crystal	space group	system	experiment	method	remark	result
TiSiO4 (titanium orthosilicate)	F-43m, cubic	-	-	MACE-MPA-0 (machine-learned potential)	-	longitudinal wave speed c_L in a polycrystal 8.712 km s⁻¹; shear sound speed (polycrystalline) 3.796 km s⁻¹; Debye temperature from elastic wave velocities 463.6 K
B2 LaMg	-	-	volume = 31.17 Å³/atom (diffraction)	MS2	-	cell volume per atom 30.6 A^3/atom
NaInO2 (sodium indate)	R-3m, rhombohedral	+2.4% (0001) biaxial strain	-	revPBE+D3	-	cell volume per atom 13.5 A^3/atom
InAl3O6	R3, rhombohedral	-	-	SevenNet-l3i5+D3(BJ) (machine-learned potential)	-	elastic stiffness c44 101.3 GPa; VRH Poisson's ratio 0.275; longitudinal wave speed c_L in a polycrystal 8.386 km s⁻¹; shear sound speed (polycrystalline) 4.675 km s⁻¹; Debye temperature from elastic wave velocities 730.5 K
PbCdF4	R-3m, rhombohedral	-	-	GGA-PBE	-	lowest optical-branch frequency at the BZ center (negative for an imaginary mode) 58.16 cm⁻¹; orientationally averaged electronic relative permittivity ε_r,∞ 3.142; long-wavelength refractive index n_∞ averaged over polarisation directions 1.773; double refraction (n_e − n_o) 0.025
NaTaS3	Amm2, orthorhombic	-	-	GGA-PBEsol	-	formation energy per atom -0.90 eV atom⁻¹
HgCd2SeTe2	P3m1, trigonal	-	-	Stillinger-Weber (force field)	-	cell volume per atom 31.7 A^3/atom
LiHTaNbO6	R3, rhombohedral	-	-	PW91	-	formation energy per atom -2.33 eV atom⁻¹
Ag2HgI4	I-4	+2.4% biaxial strain in the (001) plane	Ag2HgI4 (I-4): band gap = 2.45 eV (nanostructure, diffuse reflectance)	HSE06@PBE	-	calculated minimum direct energy gap 2.155 eV
PdFe	P-6m2, hexagonal	-	PdFe (CuAuI type, P4/mmm): ordered moment = 2.85 μB (for Fe)	SCAN	-	mean density of states in a window of roughly ±0.2 eV centred on E_F 0.959 states/eV per atom; average Fermi velocity 3.350 10⁵ m/s; DOS spin polarization near E_F -74.29 %; max. atomic spin moment m_s 3.054 Bohr magnetons
Ge5Si	P3m1, trigonal	external pressure of 1 GPa	-	GW (G0W0 from PBE)	-	calculated minimum direct energy gap 1.046 eV
AuBSi	P63/mmc, hexagonal	-	-	GGA-PBEsol	-	cell volume per atom 13.7 A^3/atom
marcasite-type ruthenium diantimonide	Pnnm, orthorhombic	-1.2% (001) biaxial strain	unstrained RuSb2 (orthorhombic marcasite-type, Pnnm): smallest direct gap = 0.79 eV (single crystal, along c, infrared reflectivity)	SCAN	doubtful: the gap is so narrow that the bands may be crossed or inverted	calculated minimum direct energy gap 0.553 eV
MgSiNSb	P3m1, trigonal	uniaxial [0001] strain of +1%	-	revPBE	-	strain-induced change in total energy 0.585 meV per atom; longitudinal stress in uniaxial tension (+) or compression (−) 0.895 GPa
Ni5Te8	P-3m1, trigonal	-	-	GGA-PBE	-	mean density of states in a window of roughly ±0.4 eV centred on E_F 0.606 states/eV per atom
InAlN2	P3m1, trigonal	-	-	GGA-PBE	-	lowest optical-branch frequency at the BZ center (negative for an imaginary mode) 66.74 cm⁻¹
IrNi3Si4	Pm, monoclinic	-	-	GFN1-xTB (tight binding)	doubtful: it relaxed to a cell whose proportions differ from the given one's by over 8%	lowest optical-branch frequency at the BZ center (negative for an imaginary mode) 79.39 cm⁻¹
In2GaSb2Bi	Imm2, orthorhombic	-	-	GGA-PBEsol	-	formation energy per atom -0.02 eV atom⁻¹
W3MoO12	P4/mmm, tetragonal	-	-	SevenNet-0 (machine-learned potential)	-	incompressibility 217 GPa
SnSi7	Amm2, orthorhombic	+1% (001) biaxial strain	-	GFN1-xTB (tight binding)	-	cell volume per atom 23.2 A^3/atom
ZrTiSi2	P21/m	+1.6% biaxial strain in the (001) plane	-	GGA-PBE	-	longest Si–X distance (X = first-shell neighbor) 2.888 Å; lattice strain Δd/d_0 of the (001) planes -1.293 %
Ba2RuSnO6	P4/mmm, tetragonal	-	-	GGA-PBEsol	-	magnetic moment 0.07 μB per atom
Na6SbBi	P-6m2, hexagonal	uniaxial [1-100] strain of -0.5%	-	HSE	-	calculated minimum direct energy gap 0.468 eV
Sc5InN6	Cmmm, orthorhombic	[100], [001] shear strain component = +3%	-	GGA-PBE	doubtful: the gap is so narrow that the bands may be inverted	directionally averaged hole effective mass (harmonic mean) 0.356 m0